Ge2C3 (R3m), -3% equibiaxial strain in (0001) by r2SCAN meta-GGA (remark: doubtful) → density of states within about 0.2 eV of the Fermi level 0.141 states/eV per atom
GaSb (gallium antimonide), sheet by r2SCAN meta-GGA (remark: doubtful) → density of states within about 0.2 eV of the Fermi level 0.088 states/eV per atom
rutile NbO2 (P4_2/mnm) by DFT-LDA → density of states within about 0.2 eV of the Fermi level 0.516 states/eV per atom
ReSSe (P6_3mc) by r2SCAN meta-GGA (remark: doubtful: the k-mesh, or the interpolation on it, may be too coarse) → density of states within about 0.2 eV of the Fermi level 0.695 states/eV per atom
Ti3Sb (titanium antimonide) (Pm-3n) by WC → density of states within about 0.2 eV of the Fermi level 1.710 states/eV per atom
rocksalt NbC (Fm-3m) by DFT-LDA → density of states within about 0.2 eV of the Fermi level 0.352 states/eV per atom, mean Fermi velocity 8.299 10⁵ m/s
WPI, sheet by DFT (PBE) → density of states within about 0.2 eV of the Fermi level 0.518 states/eV per atom
ZrTiSi2 (Pmn21), -2.4% biaxial strain in the (001) plane by DFT (PBE) → density of states within about 0.2 eV of the Fermi level 0.315 states/eV per atom, energy relative to the unstrained cell 19.84 meV/atom, mean in-plane stress, positive in tension -8.223 GPa
HfNbS4 (hafnium niobium sulfide), sheet by r2SCAN meta-GGA → density of states within about 0.2 eV of the Fermi level 0.368 states/eV per atom
CdCuSn2O6 (cadmium copper tin oxide) (R3) by DFT (PBEsol) → density of states within about 0.2 eV of the Fermi level 0.343 states/eV per atom, spin polarisation near the Fermi level -99.76 %, largest spin moment on one atom 0.620 μB
Mn-Fe compound MnFe2 (P-3m1), -3% equibiaxial strain in (0001) by r2SCAN meta-GGA → density of states within about 0.2 eV of the Fermi level 1.538 states/eV per atom, mean Fermi velocity 3.073 10⁵ m/s, energy relative to the unstrained cell 44.85 meV/atom, mean in-plane stress, positive in tension -24.88 GPa
YPd2Si2 (yttrium palladium silicide) (I4/mmm) by r2SCAN meta-GGA → density of states within about 0.2 eV of the Fermi level 0.448 states/eV per atom
TaSi4C3Ge2 (P3m1), at a pressure of 1 GPa by DFT-LDA → density of states within about 0.2 eV of the Fermi level 0.297 states/eV per atom
SnReSe4 (tin rhenium selenide) (P2/m) by r2SCAN meta-GGA → density of states within about 0.2 eV of the Fermi level 0.415 states/eV per atom, spin polarisation near the Fermi level 17.52 %, largest spin moment on one atom 1.479 μB
MoWRu4Co2 (P-6m2), -2% biaxial strain in the (0001) plane by DFT (PBE) → density of states within about 0.2 eV of the Fermi level 1.107 states/eV per atom, spin polarisation near the Fermi level 0.75 %, largest spin moment on one atom 1.294 μB, energy relative to the unstrained cell 18.78 meV/atom, mean in-plane stress, positive in tension -11.28 GPa
SrCo2ZrO6 (strontium cobalt zirconium oxide) (P4/mmm), at a pressure of 12 GPa by DFT (PBEsol) (remark: doubtful) → density of states within about 0.2 eV of the Fermi level 0.363 states/eV per atom
PdNiSi2 (palladium nickel silicide) (Pmn2_1) by rSCAN → density of states within about 0.2 eV of the Fermi level 0.235 states/eV per atom
Sn3Ge4C (P3m1), -2.25% equibiaxial strain in (10-10), other strain components zero by DFT-LDA (remark: doubtful) → density of states within about 0.2 eV of the Fermi level 0.089 states/eV per atom
GdRu2Ge2 (gadolinium ruthenium germanide) (I4/mmm) by WC → density of states within about 0.2 eV of the Fermi level 0.537 states/eV per atom, spin polarisation near the Fermi level -2.66 %, largest spin moment on one atom 7.187 μB
NiGeC (F-43m), in the NiSiC lattice by DFT (PBE) → density of states within about 0.2 eV of the Fermi level 0.346 states/eV per atom, mean Fermi velocity 5.343 10⁵ m/s, largest spin moment on one atom 0.000 μB
C15 CaAl2 by r2SCAN meta-GGA → density of states within about 0.2 eV of the Fermi level 0.419 states/eV per atom, shear modulus (Hill average) 46.79 GPa, Young's modulus (Hill average) 111.6 GPa, elastic constant C11 122.1 GPa, elastic constant C12 29.58 GPa, elastic constant C44 47.14 GPa; vs experimental value: Young's modulus 85.5 GPa (nanoindentation), C11 97 GPa
ordered In0.4Ga0.6Sb (R3m) by DFT (PBEsol) (remark: doubtful) → density of states within about 0.2 eV of the Fermi level 0.028 states/eV per atom
TaPtS3Se, sheet, -1% biaxial strain in its plane by DFT (PBE) → density of states within about 0.2 eV of the Fermi level 0.607 states/eV per atom
simple cubic Si, -2% equibiaxial strain in (111) by DFT-LDA → density of states within about 0.2 eV of the Fermi level 0.405 states/eV per atom, mean Fermi velocity 13.34 10⁵ m/s, energy relative to the unstrained cell 3.033 meV/atom, mean in-plane stress, positive in tension 0.163 GPa